DFT results

Within DFT-PBEsol, Hf$_{3}$Zr$_{4}$C$_{2}$N$_{5}$ [I4mm, #107] (+1.6% equibiaxial strain in (001)) is found to have a mean atomic volume of 12.2 Å3/atom. A sheet of HfSeO (+1% biaxial strain in its plane) was studied in DFT-PBEsol, where its frequency of the lowest Γ-point optical mode (negative values denote imaginary frequencies) equals 128.3 cm⁻¹. LaAuAl$_{3}$ [I4mm, #107] was studied in DFT-PBEsol, where its near-Fermi-level density of states (DOS, window half-width ≈ 0.2 eV) equals 0.264 states/eV per atom. GeSi$_{5}$N$_{8}$ [Pm, #6] was studied in DFT-HSE06, where its calculated direct band gap equals 5.590 eV. Within DFT-PBE, MgAuAl [F$\bar{4}$3m, #216] (remark: without LO-TO splitting) is found to have a top zone-centre optical mode of 253 cm⁻¹. Within DFT-HSE06, CuIn$_{2}$SnO$_{6}$ [P$\bar{6}$m2, #187] (constrained to the CdIn$_{2}$SnO$_{6}$ lattice) is found to have a largest local spin magnetic moment μ$_{spin}$ of 0.836 μB. When unstrained ZnS (10-layer polytype, P63mc) is measured, the volume is 19.76 Å³/atom (diffraction). 10H-zinc monosulfide [P6$_{3}$mc, #186] (uniaxially strained by +3% along [11$\bar{2}$0]) was studied in PET-OMat-S (machine-learned potential), where its mean atomic volume equals 20.5 Å3/atom. CrC [Fm-3m] was studied in DFT-PBEsol, where its mean atomic volume equals 8.2 Å3/atom. aluminum orthoniobate [Imm2, #44] (biaxially strained by +3% in the (001) plane, cell otherwise fixed) was studied in DFT-PBE (remark: doubtful), where its hole eff. mass (directional harmonic avg.) equals 1.801 mₑ. ReMoO$_{6}$ [P4/mmm, #123] was studied in PET-OMat-S (machine-learned potential), where its frequency of the lowest Γ-point optical mode (negative values denote imaginary frequencies) equals -47.61 cm⁻¹. Within DFT-PBEsol, a sheet of CoClI is found to have a magnetic moment of 0.86 μB per atom. TiNbCN [P4/mmm] was studied in PET-OMAD-S (machine-learned potential), where its frequency of the lowest Γ-point optical mode (negative values denote imaginary frequencies) equals 210.6 cm⁻¹.